1. Zr$_{3}$Nb$_{2}$Al$_{3}$ (P6$_{3}$/mcm): PET-OMAD-S (machine-learned potential) average volume per atom 18.8 Å³ per atom
2. Pb$_{2}$ZrNbO$_{6}$ (Fm$\bar{3}$m), ε$_{biax}$ = +1.6% in the (001) plane: PET-MAD-S 1.6 (machine-learned potential) average volume per atom 14.1 Å³ per atom
3. Ni$_{3}$Pd (Pm$\bar{3}$m), using the PdPt$_{3}$ cell parameters: DFT (PBE) DOS within ~0.2 eV of E$_{F}$ 2.192 states/eV per atom, spin polarization ratio near the Fermi energy -85.87 %, largest single-site spin moment (m$_{max}$) 0.894 μB
4. BiSbS$_{3}$ (C2/m): PBE+D3(BJ) heat of formation -0.38 eV per atom
5. ZrTiO$_{4}$ (I$\bar{4}$m2), ε$_{biax}$ = +0.8% in the (001) plane: DFT (PBEsol) average volume per atom 12.8 Å³ per atom
6. MgCdZn$_{2}$O$_{4}$ (Amm2), +0.8% uniaxial strain parallel to [010]: DFT (r2SCAN) reciprocal of the direction-averaged inverse hole effective mass 0.671 mₑ
7. Zn$_{2}$SSe (P3m1): rev-vdW-DF2 density ρ 4.217 g cm⁻³, average nearest-neighbor distance 2.338 Å, lattice constant a 3.952 Å, lattice constant c 21.12 Å, mean first-shell distance ⟨R⟩ for the Zn site 2.586 Å
8. FeCoPtNi (Pmm2): DFT (PBEsol) magnetization M 1.36 μB per atom; vs experiment: Fe0.25Co0.25Ni0.25Pt0.25 (alloy, Fm-3m): saturation moment per atom 1.464 μB (magnetization isotherm at 50 K)
9. TaIrCo2 (P4/mmm): DFT (PBEsol) heat of formation -0.41 eV per atom
10. MoVN2 (P4/mmm), at 5 GPa: DFT (PBEsol) lattice constant a 2.956 Å, lattice constant c 4.177 Å, density ρ 7.960 g cm⁻³, average nearest-neighbor distance 2.088 Å, d$_{min}$(V–first shell) 2.088 Å, maximum distance from V to its first-shell neighbors 2.090 Å
11. β-tridymite SiO$_{2}$, +1.2% uniaxial strain parallel to [11$\bar{2}$0]: PET-OMAD-S (machine-learned potential) strain energy per atom 1.095 meV atom⁻¹, uniaxial stress (tension positive) 1.707 GPa
12. MgZn5O6 (P3m1): DFT (PBE) (remark: doubtful: the differences between the cells may be largely numerical noise or rounding) electron band mass 0.18 mₑ